Simulation summary

With DFT (PBEsol), we obtain for CuSr<sub>2</sub>O<sub>2</sub>ClBr (I4mm) a volume of 18.3 Å^3/atom.

Calculations on Fe<sub>2</sub>BiLaO<sub>6</sub> (R32) with r2SCAN meta-GGA yield a volume of 12.1 Å^3/atom.

With DFT (PBEsol), we obtain for Zn<sub>5</sub>Zr<sub>2</sub>Sc (I4/mmm) a ΔE<sub>f</sub> of -0.31 eV/atom.

Calculations on a Ta substitutional on Al (Ta<sub>Al</sub>) (site 2 of 2) in D022 Al<sub>3</sub>Nb (1 of 27 replaced) with DFT-LDA (remark: doubtful: it includes the strain energy of another functional's geometry) yield an energy of substitution of 2.10 eV.

With DFT (PBEsol), we obtain for Zr4SiC2P (P-6m2) a ΔE<sub>f</sub> of -1.02 eV/atom.

With r2SCAN meta-GGA, we obtain for an In substitutional on Ag (In<sub>Ag</sub>) in Ag<sub>2</sub>Pd<sub>4</sub>La (I4/mmm) (1 of 8 replaced) an energy of substitution of -1.27 eV.

Calculations on Ru<sub>4</sub>TiGe<sub>3</sub> (I4/mmm) with DFT (PBEsol) yield a N(E) within ~0.4 eV of E<sub>F</sub> of 0.186 states/eV per atom.

Calculations on AlB<sub>4</sub>P<sub>3</sub>Sb<sub>2</sub> (R3m) with r2SCAN+rVV10 yield a strong-absorption onset (α = 10 μm⁻¹) of 2.860 eV, a R(589 nm) of 31.10 %, an index of refraction n for 589 nm light of 3.522, an extinction coefficient at 589 nm of 0.032, an index of refraction n for 193 nm light of 1.869 and an extinction coefficient at 193 nm of 3.062.

Calculations on a neutral Al antisite on the Y site (Al<sub>Y</sub>) in Al<sub>3</sub>GaCu<sub>4</sub>Y<sub>2</sub> (P-4m2) (30-atom host supercell) with r2SCAN meta-GGA yield an average outward relaxation of the first-neighbor shell around the defect of -0.001 Å and a greatest distance moved by any host atom of 0.245 Å.

Calculations on Al<sub>6</sub>FeY<sub>2</sub> (Fm-3m) with DFT-LDA (remark: doubtful) yield a N(E) within ~0.4 eV of E<sub>F</sub> of 0.564 states/eV per atom and a maximum spin magnetic moment on a single atom of 0.000 μB.

With r2SCAN meta-GGA, we obtain for W substituting for V in VCuAl (P4/nmm) (1 in 8) an energy of substitution of 0.33 eV.

With SCAN+rVV10, we obtain for the (100) face of MnSrSb<sub>2</sub> (P4/nmm) (film 6.5 angstroms in thickness) (remark: not the ground state) an E<sub>vac</sub> − E<sub>F</sub> of 3.53 eV.

With r2SCAN+rVV10, we obtain for the (11-20) face of CuMgNaF<sub>6</sub> (P312) (film 5.1 angstroms in thickness) (remark: doubtful: the run may have ended in a false, metastable or unconverged electronic or spin state) an electron affinity (EA) of 7.66 eV.

With r2SCANh, we obtain for a Mn substitutional on vanadium (Mn<sub>V</sub>) (site 1 of 3) in V<sub>3</sub>BaO<sub>8</sub> (P2<sub>1</sub>/m) (1 of 12 replaced) (remark: doubtful: the cell's symmetry or starting geometry may have kept it from a lower structure) a calculated energy separation between the highest filled and lowest empty states of 0.649 eV.

With evGW0@r2SCAN, we obtain for Al<sub>4</sub>Te<sub>5</sub>S (Cm) a calculated VBM–CBM gap of 2.77 eV.

With r2SCAN meta-GGA, we obtain for a Pb substitutional on Ga (Pb<sub>Ga</sub>) in GaV<sub>2</sub>Ta (P4/mmm) (1 of 8 replaced) an energy of substitution of 1.76 eV.

With vdW-DF, we obtain for the (100) face of TaVC<sub>2</sub> (C2/m) (film 6.5 angstroms in thickness) a N(E) within ~0.2 eV of E<sub>F</sub> of 0.512 states/eV per atom.

Calculations on the (100) surface of La5Ga2 (C2/c) (8.0 Å film) with DFT (PBEsol) yield a surface formation energy of 0.92 J m-2.

Calculations on CoMnGe (P6<sub>3</sub>/mmc) with DFT (PBEsol) yield a N(E) within ~0.2 eV of E<sub>F</sub> of 0.800 states/eV per atom, a spin polarisation in the vicinity of the Fermi level of -12.59 % and a maximum spin magnetic moment on a single atom of 2.392 μB. As measured, it has an ordered moment of 2.4 μB (hexagonal Ni2In-type, for Mn, NMR).

With DFT (PBEsol), we obtain for a (10-11) film of CoPt4 (about 7 Å thick ({733} on the underlying cubic axes)) an E<sub>vac</sub> − E<sub>F</sub> of 5.62 eV.

Calculations on Zr4TiZn (Cmmm) with vdW-DF3-opt1 yield a N(E) within ~0.4 eV of E<sub>F</sub> of 1.347 states/eV per atom.

Calculations on a neutral S antisite on the Se site (S<sub>Se</sub>) (site 3 of 4) in SnGe<sub>2</sub>SSe<sub>2</sub> (P1) (36-atom host supercell) with DFT (PBEsol) yield a calculated energy separation between the highest filled and lowest empty states of 0.100 eV.

Calculations on AlGaBP<sub>3</sub> (Cm) with r2SCAN meta-GGA yield a lattice parameter a of 12.12 Å, a b-axis length of 3.608 Å and a lattice constant c of 10.47 Å.

Calculations on CuMo<sub>2</sub>Ti<sub>3</sub> (P4/mmm) with r2SCAN meta-GGA yield a lattice parameter a of 3.178 Å and a lattice constant c of 9.136 Å.

With HSE06 hybrid DFT, we obtain for a Mo substitutional on Ta (Mo<sub>Ta</sub>) in TaLaCa<sub>2</sub>O<sub>6</sub> (R-3) (1 of 7 replaced) a calculated widest band gap in the vicinity of the Fermi level of 2.448 eV, a calculated energy separation between the highest filled and lowest empty states of 1.906 eV, a total spin magnetic moment of the cell of 1 μB and a maximum spin magnetic moment on a single atom of 0.593 μB.

With r2SCAN meta-GGA, we obtain for the (010) face of SnRh<sub>5</sub> (Cmmm) (film 17.4 angstroms in thickness) a surface formation energy of 2.61 J m-2.

Calculations on a neutral Y interstitial in Y2ScGaN4 (C2/m) (32-atom cell) with r2SCAN+SOC yield a calculated widest band gap in the vicinity of the Fermi level of 1.141 eV and a calculated energy separation between the highest filled and lowest empty states of 0.000 eV.

With DFT (PBEsol), we obtain for a Ga substitutional on Ge (Ga<sub>Ge</sub>) (next to 1 C) in Ge<sub>2</sub>Si<sub>3</sub>C<sub>5</sub> (P1) (1 of 8 replaced) a N(E) within ~0.4 eV of E<sub>F</sub> of 0.092 states/eV per atom.

With r2SCAN meta-GGA, we obtain for an O substitutional on N (O<sub>N</sub>) in NbCrCN (P4/mmm) (1 of 8 replaced) an energy of substitution of -1.94 eV.

With DFT-LDA, we obtain for an atomically thin sheet of CoTeI (Pmmn) (number of layers: 1) a cleavage energy of 0.22 J m-2.

With r2SCAN meta-GGA, we obtain for Ru<sub>2</sub>NpSi<sub>2</sub> (I4/mmm) a N(E) within ~0.2 eV of E<sub>F</sub> of 0.559 states/eV per atom, a spin polarisation in the vicinity of the Fermi level of 19.78 % and a maximum spin magnetic moment on a single atom of 3.667 μB. Measurements on it find an ordered moment of 1.5 μB (for Np).

Calculations on a Si substitutional on Ge (Si<sub>Ge</sub>) in IrGe<sub>2</sub> (Fm-3m) (1 of 16 replaced) with r2SCAN+SOC yield an energy of substitution of -0.37 eV.